Q: What does PET-MAD-S 1.6 (machine-learned potential) give for CaPb3F8 (Pm-3m)?
A: The vt (polycrystal) is 2.035 km/s and the θD^el is 267.5 K.

Q: What does MACE-MPA-0 (machine-learned potential) give for indium aluminum phosphide (InAl4P5) (No. 44) (strained +6.75% in shear between [100] and [001])?
A: The strain energy Es is 17.60 meV atom⁻¹ and the shear stress τ is 3.804 GPa.

Task: estimate the optPBE-vdW result for KSe (dipotassium diselenide) (No. 194).
Answer: atomic volume 35 Å³/atom

Task: estimate the r2SCAN result for barium magnesium bismuth fluoride (BaMgBiF) (No. 129) ((001) biaxial strain, ε = +2%).
Answer: lattice parameter a 4.760 angstrom, c lattice constant 9.657 angstrom, density 5.913 g/cm3, average nearest-neighbour interatomic distance 2.832 angstrom, minimum first-shell coordination distance d_min of F 2.698 angstrom and distance from fluorine to the furthest atom in its first coordination sphere 2.698 angstrom
In the lab, unstrained BaMgBiF (LaOAgS-type (1111) tetragonal, P4/nmm) shows a = 4.636, c = 9.86 Å (293 K, powder XRD).

Q: What does HSE06+D3(BJ) give for Tl2Ga2S3Se (R3m)?
A: The theoretical bandgap energy is 0.8 eV.

Task: estimate the PBEsol result for cobalt zirconium germanide (Co2ZrGe2) (No. 139) ((110) biaxial strain, ε = -1.6%).
Answer: atomic volume 14 Å³/atom

Task: estimate the HSE06 result for Al3BN4 (No. 215) (at a pressure of 6 GPa).
Answer: theoretical minimum direct band gap 4.667 eV

Task: estimate the TPSS result for the Cu-Ga-Al compound CuGaAl (No. 107).
Answer: average DOS within approximately ±0.2 eV of the Fermi level 0.337 states/eV per atom, mean magnitude of the group velocity on the Fermi surface 12.04 10⁵ m/s and relative energy vs. the F-43m polymorph 33.93 meV atom⁻¹

Q: What does HSE06 give for Li7TaO6 (R3) (+2.4% uniaxial strain along [0001])?
A: The theoretical bandgap energy is 6.1 eV.

Task: estimate the r2SCAN result for Zn3AsBr2Cl (No. 6).
Answer: average nearest-neighbor distance around Cl (CN = 2) 2.299 angstrom and average nearest-neighbor distance around Br (CN = 2) 2.582 angstrom

Q: What does PBEsol+D3 give for copper bismuth sulfide (Cu3BiS4) (No. 121) (remark: doubtful: it includes the strain energy of another functional's geometry)?
A: The heat of formation is -0.3 eV atom⁻¹.

Q: What does PBEsol give for the Ca-Zn-Al compound Ca2Zn3Al (No. 8)?
A: The lowest zone-centre optic mode frequency (negative when imaginary) is 86.77 cm⁻¹, the electron-phonon coupling parameter is 0.318 and the mean free path le of conduction electrons at 300 K is 9.081 nm.

Task: estimate the PET-OMat-S (machine-learned potential) result for In2Ga2AsP3 (No. 25).
Answer: atomic volume 24 Å³/atom

Task: estimate the r2SCAN+rVV10 result for TiZr2Zn3 (P4/mmm).
Answer: atomic volume 17 Å³/atom

Task: estimate the HSE06+D3 result for GeF4 (I-43m) (at 4 GPa).
Answer: theoretical minimum direct band gap 8.125 eV

Q: What does PET-OMAD-S (machine-learned potential) give for the Mg-Ag-Al compound Mg4AgAl (No. 97)?
A: The atomic volume is 20 Å³/atom.